- NiSb2O4 (space group P42/mbc): r2SCAN+U formation enthalpy -1.45 eV/atom
- Sr2CoN2 (space group I4/mmm): r2SCAN meta-GGA formation enthalpy -0.69 eV/atom
- Cu2TcI6 (space group R-3): r2SCAN meta-GGA formation enthalpy -0.21 eV/atom
- Ca2Sb (space group I4/mmm): r2SCAN meta-GGA formation enthalpy -1.06 eV/atom
- Li3Ba3Cu4N4 (space group Immm): r2SCAN meta-GGA formation enthalpy -0.38 eV/atom
- NiSbO4 (space group I41md): r2SCAN meta-GGA formation enthalpy -1.33 eV/atom
- Zr3Co2 (space group C2/m): r2SCAN meta-GGA formation enthalpy -0.19 eV/atom
- antifluorite Na2Se: r2SCAN+rVV10 formation enthalpy -1.25 eV/atom [measured: formation enthalpy = -341.4 kJ/mol (298 K)]
- RbSbF6 (space group R-3): r2SCAN meta-GGA formation enthalpy -2.79 eV/atom
- Na2AgAs (space group Cmcm): r2SCAN meta-GGA formation enthalpy -0.48 eV/atom
- NdOsI (space group P-3m1): vdW-DF-cx formation enthalpy -0.72 eV/atom
- β-NiC2O4: r2SCAN+U formation enthalpy -1.30 eV/atom [measured: formation enthalpy = -857.1 kJ/mol (National Bureau of Standards tables' recommended value)]
- Pd5TlAs (space group P4/mmm): r2SCAN meta-GGA formation enthalpy -0.38 eV/atom
- Nb2Pt3 (space group Immm): r2SCAN meta-GGA formation enthalpy -0.72 eV/atom
- Ni3Zn (space group I4/mmm): r2SCAN meta-GGA formation enthalpy -0.10 eV/atom
- monoclinic NiCo2Se4: r2SCAN meta-GGA formation enthalpy -0.31 eV/atom
- Na2MnO3 (space group C2/m): r2SCAN+U formation enthalpy -1.94 eV/atom
- LaRu4P12 (space group Im-3): r2SCAN meta-GGA formation enthalpy -0.77 eV/atom
- Rb2SnTe5 (space group I4/mcm): r2SCAN+rVV10 formation enthalpy -0.66 eV/atom
- half-Heusler VCoSb: r2SCAN meta-GGA formation enthalpy -0.18 eV/atom
- LiNbO3-type FeGaO3 (space group R3c): HSE06 hybrid DFT formation enthalpy -1.82 eV/atom
- SbAs (space group R3m): r2SCAN meta-GGA formation enthalpy 0.00 eV/atom
- TeF6 (space group Pnma): r2SCAN+rVV10 formation enthalpy -2.22 eV/atom
- AgSnF6 (space group P-1): r2SCAN meta-GGA formation enthalpy -2.17 eV/atom
- Cu4SnP10 (space group R3m): r2SCAN meta-GGA formation enthalpy -0.18 eV/atom
- LiMn10O20 (space group C2/c): r2SCAN+U formation enthalpy -1.83 eV/atom
- NaAlO2 (space group Fd-3m): r2SCAN meta-GGA formation enthalpy -2.50 eV/atom [measured: NaAlO2 (Pna21): formation enthalpy = -1133 kJ/mol (298 K)]
- LaHfRh (space group P4/nmm): r2SCAN meta-GGA formation enthalpy -0.64 eV/atom
- TmMn6Ga2Sn4 (space group P6/mmm): r2SCAN meta-GGA formation enthalpy -0.23 eV/atom
- FeCo10B3 (space group Cmc21): r2SCAN meta-GGA formation enthalpy -0.07 eV/atom
- Fe2Co13 (space group I4/mmm): r2SCAN meta-GGA formation enthalpy -0.06 eV/atom
- ZrVGe (space group I4/mmm): r2SCAN meta-GGA formation enthalpy -0.76 eV/atom